Compound & Symmetry & Case & Functional & Result & experimental value \\
\hline
lanthanum copper indium sulfide La$_2$CuInS$_5$ & Pnma & (203) facet & DFT-r2SCAN & surface energy per unit area 0.77 J m⁻² & - \\
wolframite-type MoNiO$_4$ & - & - & r²SCAN+U & calculated lowest direct bandgap 2.55 eV & band gap 1.7 eV (polycrystal, 295 K, optical reflectance edge) \\
BaIn$_2$Bi intermetallic & Cmcm & - & DFT (LDA) & average volume per atom 30.2 Å^3/atom & - \\
magnesium manganese telluride Mg$_3$MnTe$_4$ & P-3m1 & temperature: 300, grain: 50 & Boltzmann equation in r²SCAN & mean ratio of phonon line width to phonon frequency at 300 K (DFT-BTE, r2SCAN) 5.51 %; wave-like tunneling fraction of the lattice thermal conductivity at 300 K from the Boltzmann transport equation with r2SCAN 14.08 % & - \\